Calculated properties

[r2SCAN meta-GGA] ZrTe2 (zirconium telluride) [No. 205] (remark: doubtful: it includes the strain energy of another functional's geometry): energy of formation = -0.8 eV per atom [observed: ZrTe2 (P-3m1): formation enthalpy -294.1 kJ/mol (powder, 298.15 K, fluorine combustion calorimetry)]
[DFT (PBEsol)] CdMg2CoO4 (cadmium magnesium cobalt oxide) [No. 6]: energy of formation = -1.7 eV per atom